compound, symmetry, case, expt., theory, remark, volume [Å³ per atom]
InYS₂, P6₃/mmc, -, -, HSE06, -, 25.7
KLi2PS4, I-42m, -, -, r2SCAN, -, 21.4
Sn2PbSi, P3m1, at 4.5 GPa, -, r2SCAN+SOC, -, 29.8
antifluorite Mg₂Si, -, -2% (111) biaxial strain, unstrained Mg2Si (Fm-3m): volume = 21.34 Å³/atom (diffraction), LAK, -, 20.3
moganite (SiO₂), -, -, "volume = 12.67 Å³/atom (298 K, diffraction)", MACE-MPA-0 (machine-learned potential), -, 13.8
BeZn5SSe5, Pm, -, -, MACE-MPA-0+D3(BJ) (machine-learned potential), -, 21.2
InAl3P2As2, Amm2, +1.2% uniaxial strain along [100], -, PBEsol, -, 22.9
InBr3, C2/m, -, volume = 30.33 Å³/atom (diffraction), r2SCAN+D4, -, 31.7
ordered Zr₀.₅Ti₂.₅GaN, Amm2, -, -, r2SCAN, -, 14.1
InPbCsCl₆, P312, -, -, MACE-MPA-0 (machine-learned potential), -, 39.7
L12 Ru₃Nb, Pm3̄m, -, -, MS2, -, 14.4
ZnNiCoMn, F4̄3m, -, -, PBEsol, -, 11.2
Al₃CoTa₂, R3̄m, uniaxial strain ∥ [112̄0]: +0.5%, -, EAM (force field), doubtful: it relaxed to a cell whose proportions differ from the given one's by over 8%, 16.0
ordered Ge₀.₅Si₀.₅O₂, Cmmm, -, -, PET-OMAD-S+D3(BJ) (machine-learned potential), -, 8.5
Mg2Cd3S5, R3m, at 1 GPa, -, LDA, -, 23.1
Be₇HgS₅Se₃, P3m1, -, -, r2SCAN0+SOC, -, 16.5